Calculated properties

In experiments on unstrained LaAg2In (Fm-3m), the volume is 22.90 Å³/atom (diffraction). With DFT (PBEsol), we obtain for LaAg$_2$In (Fm-3m) (biaxially strained by +0.75% in the (110) plane) a volume of 23 Å³ per atom.
Calculations on LiInAuSn (F-43m) with r2SCAN+D3(BJ) yield a volume of 20 Å³ per atom.
Calculations on Cd4SSe2Te (P3m1) (+2% biaxial strain in the (0001) plane) with Stillinger-Weber (force field) yield a volume of 29 Å³ per atom.
Calculations on SnIn$_2$Se$_4$ (I-4m2) with PET-MAD-S 1.6 (machine-learned potential) yield a volume of 26 Å³ per atom.
With DFT (PBEsol), we obtain for Ta3W2C5 (C2/m) a volume of 11 Å³ per atom.
With rigid-ion Morse (force field), we obtain for TiSnSi2O8 (P3) (at 3 GPa) a volume of 19 Å³ per atom.
Calculations on SnPbSi$_2$Ge$_4$ (Fmm2) with DFT (LDA) yield a volume of 24 Å³ per atom.
In experiments on unstrained Gd2CuO4 (I4/mmm), the volume is 12.85 Å³/atom (diffraction). With MACE-MPA-0 (machine-learned potential), we obtain for Gd$_2$CuO$_4$ (I4/mmm) (biaxially strained by +1.5% in the (001) plane) a volume of 13 Å³ per atom.
With PET-MAD-S 1.6 (machine-learned potential), we obtain for PbPtCo$_2$O$_4$ (P2/m) a volume of 11 Å³ per atom.
Calculations on ordered HgS$_{0.8}$Se$_{0.2}$ (I-4m2) with DFT (r2SCAN) yield a volume of 27 Å³ per atom.
With PBE+D3(BJ), we obtain for SnP2 (P21/m) a volume of 21 Å³ per atom.
With DFT (PBE), we obtain for TlGaPAs (I-4m2) a volume of 26 Å³ per atom.
Calculations on HfSi$_5$N$_8$ (Pm) with DFT (PBEsol) yield a volume of 11 Å³ per atom.
When Sr2CaMoO6 (P21/c) at ambient pressure is measured, the volume is 13.79 Å³/atom (diffraction). Calculations on Sr$_2$CaMoO$_6$ (Fm-3m) (under 4.5 GPa) with DFT (PBEsol) yield a volume of 13 Å³ per atom.
Calculations on TaNbMo$_2$Al$_{12}$ (Pmmm) (-3.6% uniaxial deformation along [100]) with DFT (PBEsol) yield a volume of 15 Å³ per atom.
With DFT (PBE), we obtain for ZrWNi (Imma) (no spin) a volume of 16 Å³ per atom.
Calculations on Mo$_3$Mn$_3$B$_4$ (Pm) with DFT (PBE) yield a volume of 10 Å³ per atom.
Calculations on CuGeAl$_2$Te$_5$ (P3m1) with rev-vdW-DF2 yield a volume of 25 Å³ per atom.
Calculations on InGa$_7$P$_5$As$_3$ (Cm) (+2% uniaxial deformation along [010]) with GFN1-xTB (tight binding) yield a volume of 23 Å³ per atom.
Measurements on TiN (Fm-3m) find a volume of 9.49 Å³/atom (diffraction). Calculations on rock-salt TiN (Fm-3m) with DFT (LDA) yield a volume of 9 Å³ per atom.
Calculations on HfZrNb2O8 (Pmm2) (+0.5% biaxial strain in the (001) plane) with PET-MAD-S 1.6 (machine-learned potential) yield a volume of 11 Å³ per atom.
With DFT (PBE), we obtain for HfZrTiN3 (Imm2) (+0.8% biaxial strain in the (001) plane) a volume of 11 Å³ per atom.
Experiment gives unstrained LuBa2Cu3O6 (P4/mmm) a volume of 14.55 Å³/atom (diffraction). Calculations on LuBa2Cu3O6 (P4/mmm) (+0.8% uniaxial strain along [001]) with DFT (r2SCAN) yield a volume of 15 Å³ per atom.
Calculations on SnTe$_2$ (Fd-3m) with DFT (PBEsol) yield a volume of 30 Å³ per atom.
With optB88-vdW, we obtain for MgGe$_2$SnO$_5$ (P3m1) a volume of 15 Å³ per atom.
Calculations on PbHfO$_2$S (P4/mmm) (under 5 GPa) with PET-OMAD-S (machine-learned potential) yield a volume of 16 Å³ per atom.
In the lab, KO4Cl (F-43m) shows a volume of 17.37 Å³/atom (diffraction). Calculations on KO$_4$Cl (F-43m) with PBEsol+D3(BJ) yield a volume of 16 Å³ per atom.
Calculations on BiGaO3 (C2/m) (+1.6% uniaxial strain along [001]) with PET-OMat-S (machine-learned potential) yield a volume of 14 Å³ per atom.
As measured, SiC (P63mc) has a volume of 10.34 Å³/atom (8-layer polytype, diffraction). With EDIP (force field), we obtain for 8H-SiC (P6$_3$mc) (initial symmetry P63mc) a volume of 10 Å³ per atom.
In the lab, unstrained ZnSe (F-43m) shows a volume of 22.76 Å³/atom (diffraction). With DFT (PBEsol), we obtain for ZnSe (R3m) (+0.5% biaxial strain in the (0001) plane) a volume of 23 Å³ per atom.
Calculations on Sn3Se2Te (I4/mmm) (-1% biaxial strain in the (100) plane) with PET-MAD-S 1.6 (machine-learned potential) yield a volume of 29 Å³ per atom.
With MACE-MPA-0 (machine-learned potential), we obtain for MgSiN$_2$ (R-3m) a volume of 9 Å³ per atom.